Si₅C₆ in R3̄c, temperature: 300 / DFT-r2SCAN / highest principal lattice thermal conductivity (LTC) at 300 K from an r2SCAN phonon BTE calculation: 139.58 W m⁻¹ K⁻¹ / isotropic average of the lattice thermal conductivity tensor at 300 K without isotopic disorder (phonon Boltzmann equation, r2SCAN meta-GGA): 145.56 W m⁻¹ K⁻¹ / four-phonon scattering fraction for heat-carrying modes at 300 K from the Boltzmann transport equation with r2SCAN: 1.0 % / Λ at κ_cum/κL = 0.5 (r2SCAN phonon BTE, 300 K): 420.7 nm / r2SCAN phonon thermal conductivity in the a direction at 300 K from Boltzmann transport theory: 139.49 W m⁻¹ K⁻¹ / lattice contribution to the thermal conductivity along b at 300 K (Boltzmann transport, r2SCAN meta-GGA): 139.49 W m⁻¹ K⁻¹
La₈BiS₇ in Fm3̄m, gap: HSE06 / an index that was given by hand (remark: with an index that was given by hand) / best focus (BF) difference between two pitches on the photomask: 6.6 nm / layer thickness d (OD = 3, λ = 193 nm): 57 nm / dense L/S contrast of the mask: 95.3 % / film RI at 193 nm: 1.70 / film extinction coefficient at 193 nm: 1.90
HfSnO4 in Cmmm, temperature: 300, grain: 20 / Boltzmann equation in PET-MAD, on a structure that the potential relaxed and DFT didn't / isotropic average of the lattice thermal conductivity κl at 300 K from MLP-based BTE calculations: 31.96 W m⁻¹ K⁻¹ / largest eigenvalue of the κl tensor at 300 K (MLIP + BTE): 44.54 W m⁻¹ K⁻¹ / LTC in the most thermally resistive direction at 300 K from the phonon Boltzmann equation with MLIP force constants: 24.71 W m⁻¹ K⁻¹ / κL,max/κL,min at 300 K (MLIP, BTE): 1.80 / direction-averaged LTC in the isotopically pure limit at 300 K (MLP-based phonon BTE): 32.60 W m⁻¹ K⁻¹ / mean relative phonon linewidth at 300 K (BTE, machine-learning potential): 1.04 %
SnGeTeSe in Pmn2₁, temperature: 900, bands: hse06, carriers: holes, doping: 19 / AMSET without the carriers' screening of phonons (r2SCAN's bands fitted to HSE06's, with spin-orbit coupling) / Fröhlich scattering fraction for holes in the impurity-free crystal at 900 K: 88 % / polar optical phonon scattering rate of holes in the pure crystal at 900 K: 110.5 per ps / hole conductivity σp from AMSET (10¹⁹ holes/cm³, 900 K): 47 S/cm / p-type Seebeck coefficient S (10¹⁹ cm⁻³, 900 K, AMSET): 379 μV/K
Li₅Cu₁₂Al₁₂ in I4̄3m, wavelength: 1240, thickness: 10 / r2SCAN, from the optical spectrum / ωp,intra: 3.43 eV
hexagonal GeO₂ / harmonic phonons in HSE06 (as a correction to r2SCAN's) / rms vibrational amplitude of germanium along a single axis at 298 K with the HSE06 hybrid functional: 0.09 Å / mean vibration frequency ⟨ω⟩ of germanium atoms at the HSE06 level: 305 1/cm
CaGaO(BO3) in Ccc2 / DFT-HSE06 / calculated band gap Eg: 5.86 eV
AlF3 in Cmcm / DFT-r2SCAN / magnetic moment per atom: 0.00 Bohr magnetons per atom
Al₂Si₇C₇N₂ in Pmn2₁ / DFT-HSE06 / HSE06 conduction-band complexity factor: 2.4 / me* (HSE06, lightest direction): 0.27 m0 / HSE06 electron effective mass along the heaviest direction: 0.45 m0 / HSE06 minimum direct CB1–CB2 splitting near the CBM: 0.00 eV / assured HSE06 conduction-band complexity factor: 1.3 / assured electron density-of-states effective mass (HSE06): 0.37 m0
ErFeC in P42/mmc, (103) surface / DFT-r2SCAN / surface energy: 1.80 J/m2
FeWO₄ in P2/c / DFT-r2SCAN / volume: 12.3 Å3/atom [lab value: volume 11.31 Å³/atom (diffraction)]
ordered Ga₀.₇₅Al₀.₂₅P in Pmn2₁ / HSEsol, of the electrons alone, at long wavelengths / linear birefringence: 0.060 / index of refraction (n): 2.917
Mo₂O₃ in R3̄c / DFT-HSE06 / enthalpy of formation: -1.70 eV per atom
LiZrIrSn in F4̄3m / r2SCAN+rVV10 / enthalpy of formation: -0.85 eV per atom
Ru₄BeSi₂ in Pnma / DFT-r2SCAN / G: 107 GPa / Young's modulus E: 283 GPa
CuTeCl₅ in P4/n / r2SCAN+U+rVV10 / volume: 25.3 Å3/atom